With r2SCAN, we obtain for BaBiPtSr in F-43m (remark: the magnetic order is undecided) a largest atomic moment of 0.11 μB, a magnetisation of 0.02 T, a size of the spin polarisation at Fermi level of 28 % and a lead of parallel spins over the best other order of 2.1 meV per magnetic atom.
Calculations on BiCaNi in P63/mmc with r2SCAN+rVV10 yield a largest atomic moment of 0.37 μB, a magnetisation of 0.08 T, a size of the spin polarisation at Fermi level of 44 % and a lead of parallel spins over the best other order of 11.1 meV per magnetic atom.
Calculations on MnGaGe in P4/nmm with r2SCAN yield a largest atomic moment of 3.42 μB, a magnetisation of 0.00 T, a size of the spin polarisation at Fermi level of 0.0 % and a lead of parallel spins over the best other order of -18 meV per magnetic atom. Experimentally, it has an ordered moment of 1.66 μB (Cu2Sb type, for Mn, M(I) site) and a saturation magnetisation of 0.417 T (293 K).
With r2SCAN, we obtain for MgNi4Sm in F-43m (remark: 4f moments left out) a largest atomic moment of 0.21 μB, a magnetisation of 0.09 T, a size of the spin polarisation at Fermi level of 46 % and a lead of parallel spins over the best other order of 5 meV per magnetic atom.
Calculations on CeSi in Cmcm with PBE yield a largest atomic moment of 0.75 μB, a magnetisation of 0.00 T, a size of the spin polarisation at Fermi level of 0.0 % and a lead of parallel spins over the best other order of -4 meV per magnetic atom. Experiment gives CeSi (orthorhombic FeB-type, Pnma) a saturation moment per atom of 0.875 μB (single crystal).
With r2SCAN+rVV10, we obtain for Ba2OsO4 in I4/mmm a largest atomic moment of 0.72 μB, a magnetisation of 0.00 T, a size of the spin polarisation at Fermi level of 0.0 % and a lead of parallel spins over the best other order of -21.9 meV per magnetic atom.
With r2SCAN, we obtain for Fe6Ga3Ge2Mn3 in Amm2 (remark: the magnetic order is undecided) a largest atomic moment of 3.56 μB, a magnetisation of 1.16 T, a size of the spin polarisation at Fermi level of 1 % and a lead of parallel spins over the best other order of -3 meV per magnetic atom.
With r2SCAN, we obtain for Sb4V5 in I4/m a largest atomic moment of 1.86 μB, a magnetisation of 0.36 T and a size of the spin polarisation at Fermi level of 17 %.
With r2SCAN, we obtain for Al4Pa in Cmmm (remark: the magnetic order is undecided) a largest atomic moment of 0.38 μB, a magnetisation of 0.00 T, a size of the spin polarisation at Fermi level of 0.0 % and a lead of parallel spins over the best other order of -0.4 meV per magnetic atom.
With r2SCAN, we obtain for Cu3Eu2P4 in P-4m2 (remark: the magnetic order is undecided) a largest atomic moment of 6.70 μB, a magnetisation of 1.02 T, a size of the spin polarisation at Fermi level of 43 % and a lead of parallel spins over the best other order of 3 meV per magnetic atom.
With r2SCAN, we obtain for BaEuO2 in R-3m (remark: the magnetic order is undecided) a largest atomic moment of 6.56 μB, a magnetisation of 0.00 T, a size of the spin polarisation at Fermi level of 0.0 % and a lead of parallel spins over the best other order of -1 meV per magnetic atom.
Calculations on URh2Cd2 in I4/mmm with r2SCAN (remark: the magnetic order is undecided) yield a largest atomic moment of 1.87 μB, a magnetisation of 0.25 T, a size of the spin polarisation at Fermi level of 21 % and a lead of parallel spins over the best other order of 1.1 meV per magnetic atom.
Calculations on Eu2O2(CO3) in C2 with r2SCAN (remark: the magnetic order is undecided) yield a largest atomic moment of 5.97 μB, a magnetisation of 1.35 T, a size of the spin polarisation at Fermi level of 100 % and a lead of parallel spins over the best other order of 0.0 meV per magnetic atom.
Calculations on Cr3GeC in Cmcm with r2SCAN yield a largest atomic moment of 1.99 μB, a magnetisation of 0.00 T, a size of the spin polarisation at Fermi level of 0.0 % and a lead of parallel spins over the best other order of -115 meV per magnetic atom.
With r2SCAN+rVV10, we obtain for Al3LiRe2 in P4/mmm a largest atomic moment of 0.21 μB, a magnetisation of 0.09 T and a size of the spin polarisation at Fermi level of 1 %.
Calculations on B2EuIr2 in I4/mmm with PBE yield a largest atomic moment of 6.68 μB, a magnetisation of 1.03 T, a size of the spin polarisation at Fermi level of 58 % and a lead of parallel spins over the best other order of 3 meV per magnetic atom.